DFT results

triclinic C₁₀H₂₀N₆NiO₈S₂ (#2), P = 1 GPa; MS-B86bl; calculated smallest direct gap 1.854 eV
orthorhombic ordered YGa₀.₅In₀.₅N₂ (#65); HLE17 (remark: doubtful: the cell's symmetry or starting geometry may have kept it from a lower structure); calculated smallest direct gap 0.800 eV
tetragonal MnFeNi₄Ga₂ (#123), uniaxial [001] strain of +3%, laterally clamped; DFT (PBEsol) (remark: doubtful); energy relative to the unstrained cell 7.114 meV/atom
orthorhombic CO₂ (#60), P = 1 GPa; rVV10; volume 13.1 Å³/atom; vs observed: CO2 (Pa-3) at ambient pressure: volume = 14.82 Å³/atom (150 K, diffraction)
trigonal ordered Hf₀.₅Zr₀.₅S₁.₇₅Se₀.₂₅ (#156), -1% axial strain in the [0001] direction; HSE06+D3; mean transverse strain 0.032 %
tetragonal CrNi₈ (#139); GAM; volume 11.3 Å³/atom
Pd3In7 (Im-3m), -1.2% uniaxial strain along [001]; r2SCAN meta-GGA (remark: doubtful); density of states within about 0.4 eV of the Fermi level 0.270 states/eV per atom
trigonal GeC (#156), biaxially strained by -2% in the (0001) plane; GFN1-xTB (tight binding) (remark: doubtful: it relaxed to a cell whose proportions differ from the given one's by over 8%); density of states within about 0.2 eV of the Fermi level 0.206 states/eV per atom; energy relative to the unstrained cell 12.78 meV/atom; mean in-plane stress, positive in tension -7.987 GPa
trigonal Cs₂CuNiCl₆ (#164), lattice parameters set to Rb₂CuNiCl₆ values; r2SCAN meta-GGA; mean distance to the nearest neighbour 2.616 Å; mean distance from the Cs site to its 12 nearest neighbours 3.556 Å
half-Heusler ErNiSb (F-43m); r2SCAN meta-GGA; elastic constant C12 45.55 GPa; elastic constant C44 53.72 GPa; largest spin moment on one atom 2.946 μB; Poisson's ratio (Hill average) 0.237; longitudinal speed of sound in a polycrystal 4.419 km/s; transverse speed of sound in a polycrystal 2.594 km/s
rhombohedral ordered SnMgSe₀.₅Te₁.₅ (#166); PET-OMAD-S (machine-learned potential); formation energy -0.62 eV/atom
orthorhombic ordered Ga₀.₅Al₀.₅BAs₂ (#46); PET-OMat-S (machine-learned potential); bulk modulus 86 GPa
tetragonal CuIn₂PSe₂ (#119); HISS; calculated band gap 1.20 eV
orthorhombic ordered TiCl₁.₅Br₁.₅ (#38), (010)-plane biaxial strain: +3%, cell clamped out of plane; HSE06+D3(BJ); calculated band gap 1.65 eV
triclinic C₆H₅BrN₂ (#2), P = 4 GPa; rVV10 (remark: doubtful); mean electron effective mass 1.34 m_e
C6H4BCl3N2Te (C2/m); r²SCAN+D3(BJ); density 2.325 g/cm³; mean distance to the nearest neighbour 1.357 Å; lattice constant a 15.88 Å; lattice constant b 7.196 Å; lattice constant c 10.30 Å; β of the conventional cell 122.2 °
tetragonal YFeB (#129); rMS-RPBEl (remark: doubtful); formation energy -0.36 eV/atom
hexagonal Mg₆MnAs₂ (#190); mBEEF (remark: not the ground state); net magnetic moment 0.40 μB/atom
Cs2SnBrCl3I2 (Fmm2); PET-OMat-S (machine-learned potential); volume 40.5 Å³/atom
HfSn2S6, sheet; HSE06 hybrid DFT; electron affinity 5.37 eV
Zr5W2 (R-3m); DFT (PBEsol); volume 19.9 Å³/atom
monoclinic BaHfBi₂O₈ (#12); HSE06 hybrid DFT (remark: doubtful: two programs disagree under PBEsol); mean electron effective mass 0.36 m_e
orthorhombic YTaO₄ (#36), +3% axial strain in the [001] direction; SCAN; calculated smallest direct gap 4.198 eV; vs observed: unstrained YTaO4 (C2/c): band gap = 5.0 eV (transmittance)
trigonal NaFeO₆I (#149), P = 5 GPa; M08-SO; largest spin moment on one atom 2.286 μB; median energy of the optical transitions 12.24 eV